## Zr$_2$SeTe$_3$ (space group P$\bar{3}$m1)
hybrid DFT (HSE06) results
calculated E$_g$: 0.00 eV

## trirutile MgTa$_2$O$_6$, ε_[001] = +1.6%, uniaxial
DFT (PBEsol) results
average strain perpendicular to the loading direction: -0.467 %

## tetragonal KNbO$_3$, ε_[100] = +2.4%, uniaxial
r2SCAN+D3(BJ) results
atomic volume: 13.0 Å3/atom
expt.: unstrained KNbO3 (P4mm): volume = 12.98 Å³/atom (diffraction)

## TiVO$_4$ (space group I$\bar{4}$m2), at 16 GPa
DFT-LDA results
density of states within about 0.2 eV of the Fermi energy: 0.452 states/eV per atom
spin polarisation in the vicinity of the Fermi level: 62.61 %
maximum site-projected spin moment: 0.632 μ_B

## wurtzite LiF, ε$_{biax}$ = +1% in the (0001) plane
WC results
atomic volume: 10.1 Å3/atom
expt.: unstrained LiF (Fm-3m): volume = 8.17 Å³/atom (diffraction)

## cubic perovskite LaFeO$_3$
PBEsol+U results
remark: doubtful: the gap is so narrow that the bands may be crossed or inverted
calculated E$_g$: 0.12 eV

## ZnHgBr$_4$, sheet, under an in-plane biaxial strain of +3.6%
DFT (PBE) results
CBM effective mass: 0.41 m₀

## SrHfO$_3$ (space group R3m), at 20 GPa
SevenNet-l3i5 (machine-learned potential) results
lowest zone-center optical phonon frequency (negative if imaginary): 72.03 1/cm

## NaAgCl$_2$ (space group R$\bar{3}$m)
PBE0 results
remark: doubtful: it includes the strain energy of another functional's geometry
total energy with respect to the P3m1-ordered phase: 0.869 meV per atom

## siderite (FeCO3) (space group R-3c), spins alternating (0001) planes
DFT (r2SCAN) results
density of states within about 0.4 eV of the Fermi energy: 0.556 states/eV per atom
maximum site-projected spin moment: 3.439 μ_B
expt.: FeCO3 (calcite type, R-3c): ordered moment = 5 μB (for Fe, neutron diffraction)

## B2 AlRh (space group Pm-3m), on the lattice of FeRh
MACE-MPA-0 (machine-learned potential) results
incompressibility: 186 GPa

## Pd5InAs (space group P4/mmm), +2% biaxial strain in the (001) plane
PW91 results
density of states within about 0.2 eV of the Fermi energy: 0.213 states/eV per atom

## SrSc$_2$HfO$_6$ (space group R32)
DFT (PBEsol) results
atomic volume: 12.5 Å3/atom

## VWN$_2$ (space group P6$_3$/mmc)
AM05 results
density of states within about 0.2 eV of the Fermi energy: 0.276 states/eV per atom

## RuNiAl2 (space group P4/mmm), -3% biaxial strain in the (001) plane, other dimensions held
DFT (PBEsol) results
calculated E$_g$: 0.00 eV

## AuScAsCl (space group P3m1)
rev-vdW-DF2 results
density of states within about 0.2 eV of the Fermi energy: 0.827 states/eV per atom

## AlB$_4$N$_4$P (space group Cm)
DFT (r2SCAN) results
calculated E$_g$: 0.70 eV

## cubic ZnS, ε_[001] = -1.6%, uniaxial
DFT (PBE) results
CBM effective mass: 0.17 m₀
expt.: unstrained ZnS (F-43m): electron mass = 0.2 m_e (infrared cyclotron resonance in pulsed fields)

## Co$_2$Cu (space group P4/mmm), lattice fixed to that of Ga$_2$Cu
DFT (PBEsol) results
calculated E$_g$: 0.00 eV

## Ga$_3$P$_2$As (space group Cm)
DFT-LDA results
harmonic mean of the directional hole effective masses: 0.197 m₀

## MnFe$_2$CoNi$_8$ (space group Pmmm)
DFT-LDA results
calculated E$_g$: 0.00 eV

## Pb$_2$Cd$_2$SeTe$_3$ (space group Pmmm)
HSE03 results
calculated E$_g$: 0.00 eV

## KScHf2O6 (space group Amm2)
DFT (PBEsol) results
CBM effective mass: 1.77 m₀

## YAl$_3$Ga$_2$N$_6$ (space group P3m1), ε$_{biax}$ = -3.6% in the (0001) plane
PET-OMat-S (machine-learned potential) results
strain energy E$_s$: 42.93 meV per atom
average in-plane stress (tensile positive): -20.42 GPa

## In4GaAs2Sb3 (space group R3m), +3% biaxial strain in the (001) plane
DFT (PBE) results
strain energy E$_s$: 13.84 meV per atom
average in-plane stress (tensile positive): 2.209 GPa

## GaF3 (space group R-3c), on the lattice of AlF3
PET-OMat-S (machine-learned potential) results
maximum zone-centre phonon frequency ω$_{max}$ of the modelled cell: 638.1 1/cm

## defect chalcopyrite CdGa$_2$Se$_4$, ε$_{biax}$ = +4.5% in the (001) plane, all other strains zero
DFT (r2SCAN) results
calculated minimum direct band gap: 1.605 eV
expt.: unstrained CdGa2Se4 (I-4): smallest direct gap = 2.43 eV (direct, optical absorption)

## ZrNbCN (space group P4mm), ε_[001] = -1.5%, uniaxial
DFT (r2SCAN) results
atomic volume: 11.6 Å3/atom

## HfSnS$_2$Se$_2$ (space group P3m1), ε_[11$\bar{2}$0] = -0.75%, uniaxial
r2SCAN+D3(BJ) results
calculated minimum direct band gap: 1.687 eV

## CsScSeTe (space group Fmmm), lattice fixed to that of CsAlSeTe
DFT (PBE) results
harmonic mean of the directional hole effective masses: 1.809 m₀

## Sc$_3$B$_5$N$_8$ (space group Pmm2)
rev-vdW-DF2 results
atomic volume: 9.9 Å3/atom

## InGaN2 (space group P3m1)
GFN1-xTB (tight binding) results
remark: without LO-TO splitting
highest optical phonon frequency at Γ: 466 1/cm